compound, space group, case, functional, result, expt.
sodium metaniobate, I4/mcm, -, r²SCAN, mean atomic volume 11.9 Å³ per atom, NaNbO3 (Pbcm): volume = 11.88 Å³/atom (diffraction)
NbV₃O₆, R3, transition: Curie, r2SCAN+U fit to orders, mean-field estimate of the Curie point from Jij fitted to spin-configuration energies 612 K; Curie-Weiss temperature from energy mapping -436 K; spin-wave bandwidth (total-energy mapping method) 176 meV; spin stiffness D (fit to magnetic orderings) 536 meV Å², -
KTlCl₄, I4₁/a, -, r2SCAN+rVV10, formation energy from the elements -1.42 eV per atom, -
Ba₂NiPoO₆, Fm-3m, transition: Néel, r2SCAN+U fit to orders, Curie-Weiss temperature from energy mapping -446 K; spin-wave bandwidth (total-energy mapping method) 89 meV; magnon speed from a fit to the energies of magnetic configurations 55.7 km s⁻¹, -
γ-zirconium monohydride, -, -, GGA-PBE, shear modulus μ 26 GPa; E-modulus 72 GPa, -
CeMg₂ZnIn₃, Fmm2, -, GGA-PBE, mean atomic volume 23.9 Å³ per atom, -
Ba₂PH, R-3m, -, HSE06, computed min. direct gap 2.03 eV, -
yttrium triiodide, R-3, -, HSE06+D3, computed min. direct gap 3.82 eV; crystallographic density Dx 4.91 g/cm³; energy above the lowest-energy combination of other phases -201 meV/atom, density = 4.62 g/cm³ (trigonal)
LiRh6P4, P-6m2, -, r²SCAN, mean atomic volume 13.6 Å³ per atom, -
LiBi2CuS4, Cmcm, -, r2SCAN+rVV10, mean atomic volume 22.0 Å³ per atom, -
CuCoMnF₆, C2, -, r2SCAN+U, crystallographic density Dx 4.56 g/cm³; energy above the lowest-energy combination of other phases 58 meV/atom, -
RhOF, Pmmn, -, r2SCAN+rVV10, net magnetic moment μ 0.00 μ_B/atom, -